First-principles data

Crystal & Symmetry & Functional & Remark & Result & experiment \\
\hline
GaY & I41/amd & DFT-PBE & - & net magnetization 0.00 μB/atom & - \\
InNa3O3 & C2/m & DFT-PBE & - & density 3.42 g/cm³; energy relative to the most stable decomposition products 110 meV/atom; crystal binding energy relative to isolated atoms 3.48 eV/atom & - \\
Al2Os & P6422 & DFT-PBE & - & volume 14.1 Å³/atom & - \\
Mn3HF5 & Pmn21 & r2SCAN+U & the magnetic order is undecided & net magnetization 0.00 μB/atom & - \\
ε-cobalt monosilicide & - & DFT-r2SCAN & - & shear modulus G 132.5 GPa; Young's modulus E 337 GPa & - \\
Eu2TeCl2 & P-3m1 & r2SCAN+U, with Eu²⁺ and U = 5 eV & - & position of the lowest unoccupied 4f level (r2SCAN+U) 9.7 eV; r2SCAN+U energy of the highest occupied 4f state -0.5 eV & - \\
KAu3C4N4 & R-3m & DFT-PBEsol & - & density 5.05 g/cm³ & - \\
Ti3Sc2C5 & C2/m & DFT-PBE & - & bulk elastic modulus 205 GPa & - \\
CuSi4P3 & Pmm2 & DFT-r2SCAN & - & volume 18.4 Å³/atom & - \\
nickel(II) chromite (NiCr2O4) & Imma & DFT-r2SCAN & - & volume 10.2 Å³/atom & NiCr2O4 (I41/amd): volume 10.22 Å³/atom (200 K, diffraction) \\
beta-magnesium dichloride & - & PET-MAD corrected by r2SCAN+rVV10 & - & ΔH_fus per unit mass 480 kJ/kg & - \\
Os3As4Te2 & Pnnm & DFT-HSE06 & - & computed VBM–CBM gap 1.23 eV & - \\